Computed values

1. BaKO6Ta2 (Fm-3m): MS2 calculated band gap 0.0 eV
2. Cs2NiRh2S4 (Cmcm): DFT-PBEsol calculated band gap 0.0 eV
3. CoGa5U (P4/mmm), +1.5% biaxial strain in the (001) plane, other dimensions held: TM density of states within about 0.2 eV of the Fermi level 0.537 states/eV per atom
4. Ba2SrY3Ag3Sn3 (Imm2), +2% biaxial strain in the (100) plane: SevenNet-l3i5 (machine-learned potential) volume 30 Å³ per atom
5. C10H12O8 (P-1), at 4 GPa: PET-OMAD-S+D3(BJ) (machine-learned potential) volume 8 Å³ per atom [expt.: C10H12O8 (P-1) at ambient pressure: volume = 9.93 Å³/atom (295 K, diffraction)]
6. Be3Cd5S7Te (Cm): GLLB-SC mean electron mass 0.23 electron masses
7. CoFeTaTi (F-43m), -1% biaxial strain in the (001) plane: MACE-MPA-0 (machine-learned potential) energy relative to the unstrained cell 1.673 meV/atom, mean in-plane stress, positive in tension -1.909 GPa
8. Sr2BiI (R-3m): DFT (LDA) calculated smallest direct gap 0.950 eV
9. O2S3Sr2Y2 (C2/m): MACE-MPA-0 (machine-learned potential) bulk modulus 44 GPa
10. FeIn2O6Sn (R3): SevenNet-l3i5 (machine-learned potential) bulk modulus 136 GPa
11. BrCl3Fr3Rb (Amm2): PET-MAD-S 1.6 (machine-learned potential) shear modulus (Hill average) 3.18 GPa, Young's modulus (Hill average) 8.70 GPa, Poisson's ratio (Hill average) 0.369, longitudinal speed of sound in a polycrystal 1.870 km/s, transverse speed of sound in a polycrystal 0.852 km/s, elastic Debye temperature 80.61 K
12. TiSiGe (Fdd2), +2% uniaxial strain along [100]: DFT-r2SCAN volume 15 Å³ per atom
13. GaNiPdRh (F-43m): DFT-PBEsol elastic constant C12 199.2 GPa, elastic constant C44 117.8 GPa, largest spin moment on one atom 0.542 μB, Poisson's ratio (Hill average) 0.377
14. Cd4S5Zn (R3m), +0.8% biaxial strain in the (0001) plane: DFT-PBEsol hole mass (harmonic mean over directions) 0.304 m_e, energy relative to the unstrained cell 0.737 meV/atom, mean in-plane stress, positive in tension 0.809 GPa
15. CaAsO3 (R-3): DFT-PBEsol refractive index at 193 nm 2.369, extinction coefficient at 193 nm 1.090, long-wavelength refractive index (mean over directions) 2.517
16. C6H4BBrO2 (C2/c), -0.75% biaxial strain in the (001) plane: DFT (LDA) mean electron mass 1.62 electron masses
17. LiPSr (P6_3/mmc): DFT-r2SCAN volume 22 Å³ per atom
18. FeInIr2 (P4/mmm), P4/mmm order with 33% unlike pairs: DFT-r2SCAN (remark: doubtful: it includes the strain energy of another functional's geometry) energy relative to the Fm-3m order 2.000 meV/atom
19. B2 indium monotelluride: DFT-r2SCAN lattice constant a 3.860 Å, density 6.999 g/cm³, mean distance to the nearest neighbour 3.343 Å [expt.: InTe (I4/mcm): density = 6.29 g/cm³ (298 K)]
20. Cl4Cu4I2RbTl (Pm): DFT-r2SCAN volume 26 Å³ per atom
21. CCrN2Nb2 (I4/mmm): DFT-HSE06 calculated band gap 0.0 eV
22. Cs2I4Mg (P2_1/m): DFT-PBEsol bulk modulus 7 GPa
23. MgSc2Te4 (Ama2): DFT (LDA) calculated smallest direct gap 1.439 eV
24. Co3Ni4Pd (P2/m): DFT-PBEsol density 9.785 g/cm³, mean distance to the nearest neighbour 2.425 Å, lattice constant a 5.009 Å, lattice constant b 3.520 Å, lattice constant c 5.552 Å, β of the conventional cell 116.1 °